Calculated properties

r²SCAN run on Rh₂Ni in #71 finished: formation energy = 0.05 eV per atom
LDA run on CaCo₂Si₂ in #139, +3% uniaxial deformation along [110], cell otherwise fixed finished: density of states within about 0.2 eV of the Fermi level = 0.547 states/eV per atom
r2SCAN+D3(BJ) run on ZrP2O6F2 in P-3m1 (remark: doubtful) finished: electron effective mass = 1.13 electron masses
r²SCAN run on Rb₂NaGaI₄ in #10, under 1 GPa finished: volume = 39.9 Å³ per atom
HSE06 run on Ba2CuNiO4 in C2/m (remark: without LO-TO splitting) finished: highest zone-center phonon = 581 cm⁻¹
r2SCAN+D3(BJ)-ATM run on K₂ZnSiS₄ in #82 finished: electron effective mass = 0.37 electron masses
SevenNet-0 (machine-learned potential) run on Ti₄ZnInN₂ in #187 (remark: without LO-TO splitting) finished: highest zone-center phonon = 509 cm⁻¹
PBEsol run on MgAgIn in #216 finished: volume = 22.4 Å³ per atom
G0W0+BSE run on Li₃BrICl in #9, +1.5% (100) biaxial strain finished: refractive index at 589 nm with excitons = 1.758
N12 run on thallium gallium diselenide (TlGaSe₂) in #31 finished: formation energy = -0.29 eV per atom
HSE12s run on Mg2Sn2Se3Te in Cm finished: volume = 25.7 Å³ per atom
PBEsol run on alpha-copper gallium oxide finished: volume = 10.9 Å³ per atom; vs experiment: volume = 11.32 Å³/atom (diffraction)
MACE-MPA-0 (machine-learned potential) run on Ba₂PbSrO₄ in #65 finished: formation energy = -2.27 eV per atom
GFN1-xTB (tight binding) run on Sn₉Si in #160 (remark: without LO-TO splitting) finished: highest zone-center phonon = 326 cm⁻¹
HSE06 run on Ag₅Mg in #155 finished: volume = 17.9 Å³ per atom
M06-2X run on Ti₂N₂O in #139 finished: calculated band gap = 4.71 eV